Computed values

W2TiVO8 [Immm], -2.4% biaxial strain in the (001) plane / DFT-r2SCAN (remark: not the ground state) / net moment: 0.24 μB/atom
tetragonal FeCo2Ni [P4/mmm, #123], +0.5% equibiaxial strain in (100) / DFT-PBEsol / net moment: 1.59 μB/atom
rhombohedral Li2MgMn3O8 [R-3m, #166], [0001] axis strained uniaxially by -1.2% / DFT-r2SCAN / net moment: 0.64 μB/atom; vs measured: Li2MgMn3O8 (P4332): net moment 0.643 μB/atom (roughly, at 1.8 K, by magnetisation measurements, on a polycrystal)
tetragonal Co2VP2O9 [I4cm, #108] / PBE+U / net moment: 0.36 μB/atom
orthorhombic Ca2V2O5 [Pbam, #55] / DFT-PBE (remark: not the ground state) / net moment: 0.39 μB/atom
VSnSe3S, free-standing 2D crystal, biaxial strain ε∥ = -0.8% / DFT-PBEsol / net moment: 0.09 μB/atom
La2FeAlO6 [P4/mmm] / rev-vdW-DF2 / net moment: 0.22 μB/atom
cubic Fe3Sn [Fm-3m, #225] / DFT-PBEsol / net moment: 1.55 μB/atom; vs measured: Fe3Sn (P63/mmc): saturation moment per atom 1.7 μB (single crystal, 2 K, SQUID magnetometry)
L10 NiPt [P4/mmm], spins alternating (001) planes / RPBE (remark: doubtful: the cell isn't fully relaxed) / net moment: 0.00 μB/atom; vs measured: Ni0.5Pt0.5 (alloy, Fm-3m): saturation moment per atom 0.22 μB (average moment per atom)
orthorhombic CoNiCu2 [Pmm2, #25] / DFT-PBE / net moment: 0.51 μB/atom
monoclinic Li3FeAs2O8 [C2/c, #15] / PBE+U / net moment: 0.36 μB/atom
tetragonal CdMnTe2 [I-42d, #122], external pressure of 1.5 GPa / DFT-PBEsol / net moment: 1.25 μB/atom
tetragonal Pt2CoNi [I-4m2, #119] / revPBE / net moment: 0.81 μB/atom
FeTaO2Se2 [P2/m] / DFT-HSE06 / net moment: 0.00 μB/atom
TiVO3 [R-3], +2% biaxial strain in the (0001) plane / rSCAN (remark: not the ground state) / net moment: 0.60 μB/atom
trigonal Ta3VS8 [P3m1, #156] / DFT-HSE06 / net moment: 0.13 μB/atom
monoclinic Pd3Co2NiSi3 [Pm, #6], lattice parameters set to Pd3Pt2NiSi3 values / vdW-DF-C09 / net moment: 0.15 μB/atom
MnFeNi6 [Fm-3m] / DFT-r2SCAN / net moment: 1.37 μB/atom
Ca3NiO4F [I4/mcm] / PBE+U / net moment: 0.00 μB/atom
rhombohedral LaFeO3 [R-3c, #167], external pressure of 8 GPa / DFT-PBE / net moment: 0.54 μB/atom; vs measured: LaFeO3 (orthorhombic perovskite, Pnma) at ambient pressure: saturation moment per atom 0.0088 μB (single crystal, in a saturating field, weak ferromagnetic moment of canted antiferromagnet)
EuCdZn10 [I41/amd] / PBE+U / net moment: 0.00 μB/atom
tetragonal SrMnO3 [I4/mcm, #140] / SCAN / net moment: 0.00 μB/atom
cubic MnOsPtGa [F-43m, #216] / DFT-PBEsol (remark: not the ground state) / net moment: 0.99 μB/atom
monoclinic CaCoNbO5 [C2/c, #15] / DFT-r2SCAN / net moment: 0.00 μB/atom
tetragonal Sc2MnS4Cl2 [I4/mmm, #139] / PW91 / net moment: 0.33 μB/atom
WMoCo6 [P4/mmm] / DFT-PBE / net moment: 0.21 μB/atom
trigonal Na2CoNiO4 [P-3m1, #164], -1.6% equibiaxial strain in (0001) / DFT-PBEsol / net moment: 0.13 μB/atom
monoclinic VPtTe4 [P2/m, #10], strained +6.75% in shear between [100] and [010] / r2SCAN+rVV10 / net moment: 0.29 μB/atom
B2 PdMn [Pm-3m] / DFT-r2SCAN (remark: not the ground state) / net moment: 2.28 μB/atom
rutile FeF2, [001] axis strained uniaxially by +1% / revPBE (remark: doubtful) / net moment: 1.33 μB/atom; vs measured: FeF2 (amorphous): saturation moment per atom 1.3 μB (film, approximate; saturated at high field, below 21 K, magnetization)
rhombohedral TiFe3O6 [R3, #146] / DFT-PBE / net moment: 0.40 μB/atom
monoclinic MnPSe3 [C2/m, #12], lattice parameters set to MnPS3 values / DFT-PBE / net moment: 0.87 μB/atom